First-principles data

* CoPtSi2 (Pmn21): AM05 volume per atom 13.1 Å³/atom
* TiO2 (P6222), +3% shear strain between [1-100] and [11-20]: LDA calculated minimum direct energy gap 3.445 eV; vs measured: unstrained TiO2 (anatase, I41/amd): smallest direct gap 3.98 eV (experiment quoted from earlier work)
* Pb3CdCs4Br12 (Im-3m), -1.2% biaxial strain in the (001) plane: HSE06@PBE calculated minimum direct energy gap 2.871 eV
* Ni2Pd5Co3 (P3m1): SevenNet-l3i5 (machine-learned potential) volume per atom 13.4 Å³/atom
* Ru2ThSi2 (I4/mmm): GGA-PBEsol stiffness matrix element C33 272.6 GPa, stiffness matrix element C44 93.70 GPa, Hill-averaged Poisson ratio 0.281, longitudinal acoustic velocity (polycrystalline average) 5.618 km/s, vt (polycrystal) 3.103 km/s, θD from the mean sound velocity 401.0 K
* cubic perovskite SnPbO3: r²SCAN volume per atom 13.6 Å³/atom; vs measured: SnPbO3 (Fd-3m): volume 15.39 Å³/atom (diffraction)
* γ-CuTi (P4/nmm): GGA-PBEsol electronic DOS in a window of about ±0.2 eV centered on the Fermi energy 0.598 states/eV per atom, mean carrier speed at the Fermi energy 3.828 10⁵ m/s, melting point 1183 K; vs measured: melting point 1257 K (thermal analysis)
* Cr2ZnO4 (I41/amd), +2.25% biaxial strain in the (001) plane: GGA-PBEsol (001) out-of-plane strain -2.977 %
* GeSb2SeTe3, sheet: SCAN (remark: doubtful) ionization energy 6.02 eV
* Mg4STe3 (P-4m2), -0.75% biaxial strain in the (001) plane: PET-OMat-S (machine-learned potential) energy difference ΔE with respect to the unstrained lattice 0.411 meV per atom, mean biaxial stress (tension positive) -0.283 GPa
* cubic PbCsCl3 (Pm-3m): vdW-DF2 bulk modulus K 26 GPa; vs measured: bulk modulus 20.5 GPa (cubic perovskite, single crystal, 323 K, adiabatic, Hill average from single-crystal elastic constants, ultrasonic pulse)
* SnZrO4 (Cmmm), on the lattice of GeSnO4: GGA-PBE ⟨dNN⟩ 1.994 Å, Zr-site bond length averaged over the 6 nearest neighbours 2.016 Å